DFT results

| formula | space group | method | volume per atom [Å³ per atom] | measured |
|---|---|---|---|---|
| scheelite-type CaMoO4 | - | r2SCAN | 12.9 | volume 12.98 Å³/atom (diffraction) |
| Na3YBr6 | C2/m | r2SCAN+rVV10 | 29.5 | - |
| NbRh5 | P-62m | PBE | 14.6 | - |
| AgAuCd2 | Fm-3m | PBE | 19.4 | volume 18.35 Å³/atom (diffraction) |
| Th21As4O36 | P-6 | r2SCAN | 15.7 | - |
| monoclinic Li2ZrO3 | C2/c | r2SCAN+rVV10 | 10.0 | - |
| Eu2NF2 | P3m1 | r2SCAN | 15.9 | - |
| ThRhGe | Cmcm | r2SCAN | 21.4 | - |
| GdCo3 | C2/m | r2SCAN | 14.9 | - |
| BiAsO4 | I41/a | r2SCAN+rVV10 | 12.5 | volume 12.58 Å³/atom (diffraction) |
| zincblende BP | - | r2SCAN | 11.7 | volume 11.77 Å³/atom (diffraction) |
| LiIn(CN2)2 | Pbcn | r2SCAN | 11.8 | - |
| LaOsIrP2 | P4/nmm | r2SCAN | 17.0 | - |
| ScTiSb | Cmcm | r2SCAN+rVV10 | 21.7 | - |
| Ra3La4O9 | R3 | r2SCAN | 20.3 | - |
| BaPtSbH | P3m1 | r2SCAN+rVV10 | 22.7 | - |
| MnP-type WP | Pnma | PBEsol | 14.3 | volume 14.39 Å³/atom (diffraction) |
| CaMgSi | P4/nmm | r2SCAN | 23.2 | CaMgSi (Pnma): volume 22.68 Å³/atom (100 K, diffraction) |
| Cs2MgF4 | I4/mmm | r2SCAN | 18.4 | - |
| ScW2 | Fd-3m | r2SCAN | 18.4 | - |
| TmCuTe2 | P3m1 | r2SCAN+rVV10 | 27.0 | - |
| SbOBr | P4/nmm | r2SCAN+rVV10 | 19.8 | - |
| CsNaPd4Si4 | Amm2 | r2SCAN | 21.5 | - |
| YbCuBi | P63mc | r2SCAN+rVV10 | 22.6 | - |